Computed values

Calculations on Ge10LiMoSe4Te8 (Cm) with r²SCAN+rVV10 yield a bulk modulus B of 38 GPa.
With r²SCAN, we obtain for OsRu3Si2Zr2 (R3m) a bulk modulus B of 242 GPa.
With GGA-PBEsol, we obtain for Al2BaHfOs3PdZr (Pmmn) a bulk modulus B of 61 GPa.
With r²SCAN, we obtain for PdCu47Ge6 (P1) a bulk modulus B of 151 GPa.
With r²SCAN, we obtain for MnSi2 (C2/m) a bulk modulus B of 205 GPa.
Calculations on Ba2TaP3 (Cmcm) with r²SCAN yield a bulk modulus B of 52 GPa.
Calculations on AgCrO4 (Cmcm) with r²SCAN+U yield a bulk modulus B of 59 GPa.
With r²SCAN, we obtain for Nb3Bi2N (I4/mmm) a bulk modulus B of 52 GPa.
Calculations on O5VW (Pnma) with r²SCAN yield a bulk modulus B of 95 GPa.
Calculations on Fe5Ge6Mg7Mn5O32 (P-1) with r²SCAN+U yield a bulk modulus B of 171 GPa.
Calculations on Ba4Mo3S7 (Fm-3m) with r²SCAN yield a bulk modulus B of 50 GPa.
With r²SCAN, we obtain for Ca7Co4N12Na5 (Pm) a bulk modulus B of 65 GPa.
Calculations on FeNi2Zn (Pmma) with r²SCAN yield a bulk modulus B of 175 GPa.
Calculations on AlInO3 (Pnma) with r²SCAN+rVV10 yield a bulk modulus B of 166 GPa.
With r²SCAN, we obtain for C15 Cr2Nb a bulk modulus B of 243 GPa. Experiment gives it a bulk modulus of 229.4 GPa (experiment quoted from Chu et al. 1995).
Calculations on CaGeMnO4 (Pnma) with r²SCAN+U yield a bulk modulus B of 104 GPa.